Computed values

[DFT (r2SCAN)] gamma-GeN4Si2: atomic volume = 8.8 Å³/atom
[DFT (PBE)] cubic CrSi (space group P213, cubic): atomic volume = 12.1 Å³/atom; vs measured: volume = 12.33 Å³/atom (diffraction)